Calculated properties

Crystal  Symmetry  Theory  Remark  Result  experiment
CrB-type HfAl  -  r2SCAN  -  density 9.091 g/cm³; mean distance to the nearest neighbour 2.745 Å; lattice constant a 3.237 Å; lattice constant b 10.83 Å; lattice constant c 4.284 Å; mean distance from the Al site to its 9 nearest neighbours 2.844 Å  density 8.97 g/cm³ (Bf type, powder, directly measured density), a = 3.253, b = 10.831, c = 4.282 Å (quoted from Edshammar, on the paper's own axes)
Nb$_2$MoS$_6$  Cm  optB88-vdW  doubtful: it includes the strain energy of another functional's geometry  formation energy -1.24 eV per atom  -